{"compound": "Na3MoO3N", "space_group": "Pmn21", "method": "r2SCAN meta-GGA", "remark": "without LO-TO splitting", "highest optical phonon frequency at Γ [1/cm]": 987}
{"compound": "KInP₂O₇ (potassium indium diphosphate)", "space_group": "P2₁/c", "method": "r2SCAN meta-GGA", "remark": "without LO-TO splitting", "highest optical phonon frequency at Γ [1/cm]": 1246}
{"compound": "CuLaBaSe₂S", "space_group": "Cmcm", "method": "r²SCAN+rVV10", "remark": "without LO-TO splitting", "highest optical phonon frequency at Γ [1/cm]": 306}
{"compound": "Na₂Zn(SeO₄)₂·2H₂O", "space_group": "P1̄", "method": "r2SCAN meta-GGA", "remark": "without LO-TO splitting", "highest optical phonon frequency at Γ [1/cm]": 3379}
{"compound": "CsCl-type rubidium bromide", "space_group": "Pm3̄m", "experiment": "RbBr (Fm-3m): highest zone-centre phonon 88 cm⁻¹ (film, far-infrared transmission)", "method": "r²SCAN+rVV10", "remark": "without LO-TO splitting", "highest optical phonon frequency at Γ [1/cm]": 86}
{"compound": "Gd3NbO7", "space_group": "C2221", "method": "r2SCAN meta-GGA", "remark": "without LO-TO splitting", "highest optical phonon frequency at Γ [1/cm]": 840}
{"compound": "SnBa₅S₆", "space_group": "C2/m", "method": "r²SCAN+rVV10", "remark": "has imaginary modes; without LO-TO splitting", "highest optical phonon frequency at Γ [1/cm]": 235}
{"compound": "ordered BaSe₀.₂S₀.₈", "space_group": "Immm", "method": "r²SCAN+rVV10", "remark": "without LO-TO splitting", "highest optical phonon frequency at Γ [1/cm]": 231}
{"compound": "AlGaO₃", "space_group": "Pna2₁", "method": "r2SCAN meta-GGA", "remark": "without LO-TO splitting", "highest optical phonon frequency at Γ [1/cm]": 858}
{"compound": "calcium metagermanate wollastonite", "method": "r2SCAN meta-GGA", "remark": "without LO-TO splitting", "highest optical phonon frequency at Γ [1/cm]": 943}
{"compound": "RhLaGe₂", "space_group": "Cmcm", "method": "r2SCAN meta-GGA", "remark": "without LO-TO splitting", "highest optical phonon frequency at Γ [1/cm]": 253}
{"compound": "Y2SiO4(CO3)", "space_group": "P-1", "method": "r2SCAN meta-GGA", "remark": "without LO-TO splitting", "highest optical phonon frequency at Γ [1/cm]": 1480}
{"compound": "Rb₂Bi₂Se₃O₉F₂", "space_group": "Cm", "method": "r2SCAN meta-GGA", "remark": "without LO-TO splitting", "highest optical phonon frequency at Γ [1/cm]": 816}
{"compound": "double perovskite ReFeCa₂O₆", "method": "PBEsol+U", "remark": "without LO-TO splitting", "highest optical phonon frequency at Γ [1/cm]": 751}
{"compound": "BaNbF6", "space_group": "C2/m", "method": "r2SCAN meta-GGA", "remark": "has imaginary modes; without LO-TO splitting", "highest optical phonon frequency at Γ [1/cm]": 608}
{"compound": "Ga₂BaSe₄", "space_group": "I422", "method": "r²SCAN+rVV10", "remark": "without LO-TO splitting", "highest optical phonon frequency at Γ [1/cm]": 289}
{"compound": "In₅CoLa", "space_group": "P4/mmm", "method": "r2SCAN meta-GGA", "remark": "without LO-TO splitting", "highest optical phonon frequency at Γ [1/cm]": 180}
{"compound": "Zr₃Mn₂Se₈", "space_group": "C2/m", "method": "r²SCAN+rVV10", "remark": "without LO-TO splitting", "highest optical phonon frequency at Γ [1/cm]": 250}
{"compound": "HfMnF₆", "space_group": "R3̄", "method": "r²SCAN+U", "remark": "without LO-TO splitting", "highest optical phonon frequency at Γ [1/cm]": 642}
{"compound": "ordered Bi₂Te₂.₅Se₀.₅", "space_group": "C2/m", "method": "r²SCAN+rVV10", "remark": "has imaginary modes; without LO-TO splitting", "highest optical phonon frequency at Γ [1/cm]": 148}
{"compound": "AlGeO₃", "space_group": "P3̄1m", "method": "r2SCAN meta-GGA", "remark": "without LO-TO splitting", "highest optical phonon frequency at Γ [1/cm]": 821}
{"compound": "ZnP2", "space_group": "Pna21", "method": "r2SCAN meta-GGA", "remark": "without LO-TO splitting", "highest optical phonon frequency at Γ [1/cm]": 474}
{"compound": "Ba3Sc2Ge4O14", "space_group": "C2", "method": "r2SCAN meta-GGA", "remark": "without LO-TO splitting", "highest optical phonon frequency at Γ [1/cm]": 830}
{"compound": "ordered Ga₀.₅Al₀.₅Cl₂", "space_group": "Pnna", "method": "r²SCAN+rVV10", "remark": "without LO-TO splitting", "highest optical phonon frequency at Γ [1/cm]": 509}